formula & symmetry & system & functional & remark & mean atomic volume [Å³/atom] & measured \\
\hline
Ca2LaAsO6 & P21/c & - & MACE-MPA-0 (machine-learned potential) & - & 13.4 & - \\
C18H22Al2O4Se2 & P-1 & at 3 GPa & PET-OMat-S+D3(BJ) (machine-learned potential) & - & 9.1 & C18H22Al2O4Se2 (P-1) at ambient pressure: volume = 11.39 Å³/atom (163 K, diffraction) \\
Ir$_2$Sc$_4$Li & R$\bar{3}$m, #166 & - & PBEsol & - & 18.6 & - \\
barium iron tantalate (Ba$_2$FeTaO$_6$) & P4/mmm, #123 & - & r2SCAN & not the ground state & 13.5 & - \\
TiZrS$_4$ & I$\bar{4}$, #82 & - & PBEsol & - & 26.2 & - \\
lithium thioantimonate (Li$_3$SbS$_4$) & I4/mmm, #139 & - & WC & - & 17.7 & - \\
Cu8AgAu & P2/m & - & PET-OMat-S (machine-learned potential) & - & 13.3 & - \\
W$_2$Cd$_3$N$_6$ & I4/mmm, #139 & - & r2SCAN & - & 13.2 & - \\
Hf2VSe3Te3 & P3m1 & - & r2SCAN+rVV10 & - & 26.5 & - \\
HfTiCN & R3m, #160 & - & PET-OMAD-S (machine-learned potential) & - & 10.7 & - \\
Pt$_5$Pd & C2/m, #12 & pressurized to 5 GPa & SG4 & - & 14.6 & - \\
YScTe4 & C2 & - & r2SCAN & - & 29.3 & - \\
Pt$_6$TiHf$_3$ & Amm2, #38 & biaxially strained by -0.5% in the (001) plane & PBEsol & - & 16.7 & - \\
IrPtNi2Al4 & I4mm & - & MACE-MPA-0 (machine-learned potential) & - & 13.3 & - \\
RbZnP & P-6m2 & - & PET-MAD-S 1.6 (machine-learned potential) & - & 25.9 & - \\
MoTaN & P4/nmm, #129 & pressurized to 1.5 GPa & PBEsol & - & 12.1 & MoTaN (P4/nmm) at ambient pressure: volume = 12.34 Å³/atom (diffraction) \\